Computed values

Crystal; Symmetry; Case; experimental value; Method; Remark; Result
ordered NiGe0.5Si0.5; Pmc21; -; -; LDA; -; E_form -0.48 eV atom⁻¹
ordered Ba0.5Sr0.5HfO3; Cmmm; -; -; vdW-DF-cx; doubtful; harmonic mean of the directional hole effective masses 1.352 mₑ
NiCoVSi3; R3m; (11-20) surface plane, 5.7 Å slab; -; PBE; doubtful: it includes the strain energy of another functional's geometry; surface energy γ 2.04 J/m^2
GeSSe; P3m1; sheet, 1 layer; -; LDA; doubtful; work function 5.67 eV
face-centered cubic gold; -; -; longitudinal speed of sound 3240 m/s (293 K, hard-drawn), transverse speed of sound 1.2 km/s (approximate), Debye temperature 165 K (compiled low-temperature limit); SevenNet-l3i5 (machine-learned potential); -; "isotropic aggregate V_P 2.904 km/s; aggregate shear-wave velocity V_S 0.739 km/s; Debye temperature (elastic) 95.60 K"
PtZrS2Se2; Pm; 2D sheet, 1-layer-thick film; -; HSE06@PBE; doubtful; ionisation energy 6.20 eV
hexagonal zinc monosulfide; -; (10-10) surface plane, 6.6 Å slab; ZnS (phase not stated): ionisation energy 7.6 eV; PBE; -; ionisation energy 5.95 eV
ordered Sn0.5Ge0.5Se2; P2/m; 2D sheet, 1-layer-thick film; -; LDA; -; ionisation energy 6.05 eV
Ca2PbO4; Pbam; -; a = 5.832, b = 9.766, c = 3.375 Å (diffraction, on the paper's own axes); r²SCAN; -; "lattice parameter a 5.853 Å; b 9.790 Å; c-axis lattice parameter 3.398 Å"
ZnCd2Mn3Te6; P312; -; -; r²SCAN; not the ground state; magnetization M 1.24 Bohr magnetons per atom
rhombohedral Bi2Te3; R-3m; sheet, 2 layers; Bi2Te3 (R-3m): ionisation energy 5.3 eV (photoemission threshold); LDA; -; ionisation energy 5.15 eV
Si2N2O; Cmc21; (010) surface, 11.0 Å film; -; SevenNet-0 (machine-learned potential); -; surface energy γ 2.12 J/m^2
NaBa6Sc; P-6m2; -; -; PBE; -; near-Fermi-level density of states (DOS, window half-width ≈ 0.4 eV) 1.855 states/eV per atom
AuPS4; I-4; (100) surface plane, 13.1 Å slab; -; PBEsol; -; EA 5.02 eV
ordered Hf0.25Ti0.75N; R-3m; Sn dopant on a Ti site (Sn_Ti) (site 2 of 2), 1 of 12 replaced; -; PBE; -; near-Fermi-level density of states (DOS, window half-width ≈ 0.4 eV) 0.426 states/eV per atom
ordered Sn0.25Si0.75C; R3m; neutral interstitial O atom (O_i), 32-atom supercell, elemental reference states; -; PBE; -; defect formation energy 0.27 eV